First-principles data

compound	symmetry	case	method	remark	result	expt.
In2ScYN4	Pmm2	-	PET-OMat-S (machine-learned potential)	-	B0 158 GPa	-
ordered Sn0.375Ge0.625	P3m1	neutral V_Sn (site 3 of 3), periodic cell with 32 atoms	DFT (PBEsol)	-	average outward breathing displacement of the defect's nearest neighbours -0.540 Å; largest host-atom relaxation distance 0.558 Å	-
Pd3Ru3Re2	P-1	-	DFT (PBE)	-	density of electronic states g(E) within roughly 0.4 eV on either side of the Fermi level 1.077 states/eV per atom	-
L11 NiCu	R-3m	(10-10) surface, 6.4 Å film	revPBE	-	work function φ 4.63 eV	-
PdCoGe2(100)	P2_1	d_slab = 14.3 Å	DFT (PBE)	-	work function φ 4.64 eV	-
CdMn2Si(110)	P4/mmm	d_slab = 3.9 Å	DFT (PBEsol)	-	density of electronic states g(E) within roughly 0.2 eV on either side of the Fermi level 0.840 states/eV per atom; spin polarization around the Fermi energy -31.72 %; largest on-site spin moment 2.942 μ_B	-
Sc2InN3	-	(001) film, about 10 Å thick ({110} on the underlying cubic axes)	hybrid DFT (HSE06)	-	ionization potential (IP) 4.19 eV	-
AuSrSi3(100)	I4mm	d_slab = 4.5 Å	DFT (PBE)	-	work function φ 4.00 eV	-
Ga2In6P6AsSb	Cm	-	MACE-MPA-0 (machine-learned potential)	-	isotropic shear modulus μ (Hill approximation) 27.44 GPa; modulus of elasticity (Hill average) 71.84 GPa; largest normal-mode wavenumber at the simulation cell's Brillouin-zone center 334.7 cm-1; energy relative to the composition-weighted average of In8P6AsSb and Ga8P6AsSb in their Cm forms 4.675 meV/atom	-
Fe2LaBaO6	Fm-3m	-	DFT (PBEsol)	doubtful: the cell and its end members may not have kept one structure	energy relative to the composition-weighted average of BaFeO3 and LaFeO3 in their Pm-3m forms -23.25 meV/atom	-
BaSr2Ti3O9	P-3m1	Sb substituting for Ti (site 1 of 2), 1 in 9	DFT (PBE)	doubtful: the moment doesn't fit the electron count, so bands are partly filled on this k-mesh	net spin magnetic moment per cell 0.778 μ_B; largest on-site spin moment 0.085 μ_B	-
tetragonal BaO2	I4/mmm	(001) surface, 6.8 Å film	optB86b-vdW	-	theoretical band gap 2.61 eV	-
BiTe	P-3m1	S_Te (site 3 of 3), site fraction 1/18	rVV10	-	energy of substitution -0.19 eV	-
MoW2(001)	Fmmm	d_slab = 13.5 Å	DFT (PBEsol)	-	work function φ 4.88 eV	-
antifluorite K2O(110)	-	d_slab = 11.2 Å	DFT (PBEsol)	-	ionization potential (IP) 2.52 eV	-
GaAl3PAs3	Cm	(010) surface, 8.0 Å film	SCAN	doubtful: it includes the strain energy of another functional's geometry	γ_surf 0.86 J/m²	-
CuPt-ordered In0.5Al0.5P(11-20)	-	d_slab = 4.0 Å	PBE+D3	-	theoretical band gap 2.14 eV	In0.5Al0.5P (alloy, F-43m): smallest direct gap = 2.69 eV (film, 5 K)
TiInO3	R3c	-	revPBE	-	density of electronic states g(E) within roughly 0.4 eV on either side of the Fermi level 0.430 states/eV per atom	-
FeBiO3(11-20)	R3c	d_slab = 5.5 Å	DFT (PBEsol)	not the ground state	work function φ 4.00 eV	FeBiO3 (R3c): work function = 4.8 eV
HgZnCd2Te4	Cm	-	SevenNet-0+D3(BJ) (machine-learned potential)	-	volume per atom 33.0 A^3/atom	-
rock-salt ZrN	-	Hf_Zr, site fraction 1/16	PET-MAD-S 1.6 (machine-learned potential)	-	energy of substitution 0.07 eV	-
TiSnO4	I-4m2	-	hybrid DFT (HSE06)	-	theoretical band gap 3.87 eV	-
delta-SnAu(11-20)	P6_3/mmc	d_slab = 6.5 Å	PW91	-	theoretical band gap 0.00 eV	bulk SnAu (B8_1, P63/mmc): band gap = 0 eV (a metal, no gap)
NbSiC2	R3m	Al_Si, site fraction 1/7	DFT (PBEsol)	-	energy of substitution -0.14 eV	-
rutile SnO2(110)	-	d_slab = 10.1 Å	HSE06@PBE	-	theoretical direct band gap 2.243 eV	SnO2 (P42/mnm): band gap = 3.7 eV (n-type)
MgGeTi2O6	R3	-	DFT (PBEsol)	-	orientationally averaged electronic relative permittivity εr,∞ 7.314	-
Ni6Pt2GeSi3	Pm	Al_Si (site 1 of 3), site fraction 1/6	DFT (PBEsol)	-	lattice parameter a 5.244 Å; unit-cell parameter b 3.756 Å; lattice parameter c 7.258 Å; mean distance between the dopant and its 10 nearest neighbours 2.556 Å; lattice volume change on a per-atom basis 0.151 %	-
ordered PbS0.5Te0.5(11-20)	R-3m	d_slab = 8.9 Å	DFT (PBE)	-	electron affinity χ 3.53 eV	-
ZrO2(100)	Pca2_1	d_slab = 7.9 Å	DFT (LDA)	doubtful: it includes the strain energy of another functional's geometry	γ_surf 1.64 J/m²	ZrO2 (monoclinic, P21/c): mean surface energy = 2.9 J/m² (surface enthalpy, hydrated surface, averaged over facets, calorimetry on nanoparticles)
In2Sc5YN8	R3m	C_N (site 7 of 8), site fraction 1/24	r²SCAN+D3(BJ)-ATM	doubtful: it includes the strain energy of another functional's geometry	energy of substitution 3.78 eV	-
In2Al2PAs3	Amm2	-	SevenNet-l3i5 (machine-learned potential)	-	aggregate shear-wave velocity VS 2.574 km s⁻¹; Debye temperature from elastic constants 289.8 K	-
Pt2GeSi	P21/m	(010) surface, 5.5 Å film	DFT (PBE)	-	work function φ 4.74 eV	-